Simulation summary

Cu₂Rb₂OSe (space group Amm2, No. 38) by r2SCAN+D3(BJ) -> theoretical direct band gap 1.352 eV
Ga₂InB₂P₅ (space group R3m, No. 160) by DFT (r2SCAN) -> theoretical direct band gap 0.386 eV
AlIn₂ScN₄ (space group R3m, No. 160) by hybrid DFT (HSE06) -> theoretical direct band gap 2.852 eV
Zn₃MgCd₂O₆ (space group P1, No. 1) by hybrid DFT (HSE06) -> theoretical direct band gap 2.077 eV
BaSeI (space group Immm, No. 71) by DFT-LDA -> theoretical direct band gap 1.996 eV
HgCu₂SiSeS₂Te (space group Cm, No. 8), -1.5% [100] uniaxial strain by DFT (r2SCAN) -> theoretical direct band gap 0.523 eV
GaAl₃Bi₄O₁₂ (space group P-1, No. 2), in the Y₄Al₃GaO₁₂ lattice by DFT (PBEsol) -> theoretical direct band gap 2.897 eV
Mg₄SSe₃ (space group R3m, No. 160) by hybrid DFT (HSE06) -> theoretical direct band gap 3.655 eV
BiPO4 (space group I41/a) by hybrid DFT (HSE06) -> theoretical direct band gap 5.082 eV
In₅P₄As (space group I-4, No. 82) by DFT (r2SCAN) -> theoretical direct band gap 0.835 eV
HfCaNa₂Te₄ (space group P2/m, No. 10), at a pressure of 2 GPa by mBJ -> theoretical direct band gap 0.684 eV
Zn₅CdSSe₅ (space group Cm, No. 8), +2.4% [001]/[010] shear strain by optB88-vdW+U -> theoretical direct band gap 1.349 eV
MgSrBaAs₂ (space group Cmc2₁, No. 36), at a pressure of 1 GPa by hybrid DFT (HSE06) -> theoretical direct band gap 1.700 eV
Cs₂PoBrCl₅ (space group I4mm, No. 107), (100) plane strained biaxially by +2% by hybrid DFT (HSE06) -> theoretical direct band gap 4.160 eV
CdSiN₂ (space group I-4m2, No. 119), in the CdCN₂ lattice by HISS (remark: doubtful) -> theoretical direct band gap 1.608 eV
AlScLa₂O₆ (space group P-6m2, No. 187) by revPBE0+SOC -> theoretical direct band gap 3.711 eV
InCsBr₂ (space group R-3m, No. 166) by hybrid DFT (HSE06) -> theoretical direct band gap 3.701 eV
TlAgI₂ (space group I4/mcm, No. 140), at a pressure of 4 GPa by hybrid DFT (HSE06) -> theoretical direct band gap 1.674 eV
Ag₂MgGeS₄ (space group I-42m, No. 121) by DFT (r2SCAN) -> theoretical direct band gap 1.312 eV
ZnBeGe₂As₄ (space group I-4, No. 82) by DFT (PBEsol) -> theoretical direct band gap 0.760 eV
SnGeSi₄ (space group I-4m2, No. 119), (001) plane strained biaxially by -1.5% by r2SCAN0 -> theoretical direct band gap 1.668 eV
Ag₃As₁₁ (space group Cm, No. 8), (001) plane strained biaxially by -1% by DFT (PBEsol) -> theoretical direct band gap 0.452 eV
GeBi₂Te₄ (space group R-3m, No. 166), at a pressure of 1.5 GPa by LDA (VWN) -> theoretical direct band gap 0.463 eV; vs experimental value: GeBi2Te4 (R-3m) at ambient pressure: band gap = 0.2 eV
magnesium metasilicate ilmenite, +6.75% [11-20]/[0001] shear strain by hybrid DFT (HSE06) -> theoretical direct band gap 8.228 eV, E(ε) − E(0) 13.31 meV atom⁻¹, σ_shear 7.191 GPa; vs experimental value: unstrained MgSiO3 (enstatite, Pbca): band gap = 8.8 eV (300 K, normal-incidence specular reflectance)
PtAgKF₆ (space group P312, No. 149) by r2SCAN+D3(BJ)-ATM -> theoretical direct band gap 2.664 eV
CsKS (space group P6₃/mmc, No. 194) by hybrid DFT (HSE06) -> theoretical direct band gap 2.681 eV
GaIn₂NaCl₄ (space group P2/m, No. 10) by DFT (PBEsol) -> theoretical direct band gap 1.077 eV
AuKP₂ (space group Cm, No. 8) by B3PW91 -> theoretical direct band gap 2.039 eV
Ga₂In₃Sb₅ (space group I-4m2, No. 119) by r2SCANh -> theoretical direct band gap 0.418 eV
Al₄P₃As (space group R3m, No. 160), at a pressure of 6 GPa by rMGGAC -> theoretical direct band gap 2.876 eV
Bi₂MgO₆ (space group C2/m, No. 12) by hybrid DFT (HSE06) -> theoretical direct band gap 1.579 eV; vs experimental value: Bi2MgO6 (P42/mnm): optical gap = 1.61 eV (diffuse reflectance)
AlGaSe₃ (space group R32, No. 155), in the GaAlS₃ lattice by rMGGAC -> theoretical direct band gap 2.255 eV